First-principles data

Calculations on CuO4Ru (space group #65) with r²SCAN, from the optical spectrum yield an intraband plasma frequency of 3.32 eV. Calculations on ordered GeTe0.5Se0.5 (space group #6) with r²SCAN+rVV10 yield a bulk modulus of 38 GPa. When GeTe0.5Se0.5 (alloy, R3m) is measured, the bulk modulus is 43 GPa (synchrotron powder XRD in a diamond anvil cell). With DFT-HSE06, we obtain for Al2Mg3O12Si3 (space group #230) a calculated smallest valence-to-conduction band separation at the same k-point of 7.11 eV. When Al2Mg3O12Si3 (Ia-3d) is measured, the band gap is 8.7 eV (pyrope, 300 K, normal-incidence specular reflectance). Calculations on NdO9Ta3 (space group #11) with r²SCAN+rVV10 yield a modulus of elasticity in shear of 113 GPa and a tensile modulus of 289 GPa.